DFT results

When MnSi (P213) is measured, the volume is 11.82 Å³/atom (diffraction). With MACE-MPA-0 (machine-learned potential), we obtain for B20 MnSi (P213) a volume per atom of 12 Å^3/atom.
With PET-OMat-S (machine-learned potential), we obtain for a neutral vacancy on the aluminum sublattice (V_Al) in ordered In0.5Ga0.25Al0.25N (Cm, No. 8) (32-atom supercell, elemental reference states) (remark: doubtful: the cell isn't fully relaxed) a formation enthalpy of 8.4 eV.
Calculations on Cu substituting for Au in MnFeAuAl (F-43m) (1 in 8) with PBEsol yield an electronic density of states near the Fermi level (within about 0.4 eV) of 0.610 states/eV per atom, a spin polarisation of the electronic states near the Fermi level of 17.35 %, a total magnetization of the cell of 38.32 μB and a largest local spin magnetic moment μ<sub>spin</sub> of 3.057 μB.
Calculations on the (110) surface plane of TaSi<sub>2</sub> (tantalum disilicide) (I4/mmm) (9.3 Å thick film) with SevenNet-0 (machine-learned potential) yield a surface formation energy of 1.2 J m-2.